{"formula": "WMoS4", "sg": "P-6m2", "case": "+1.5% biaxial strain in the (0001) plane", "measured": "unstrained WMoS4 (alloy, P63/mmc): smallest direct gap 1.85 eV (photoluminescence)", "xc": "GFN1-xTB (tight binding)", "remark": "doubtful: it relaxed to a cell whose proportions differ from the given one's by over 8%", "calculated smallest direct gap [eV]": 0.961}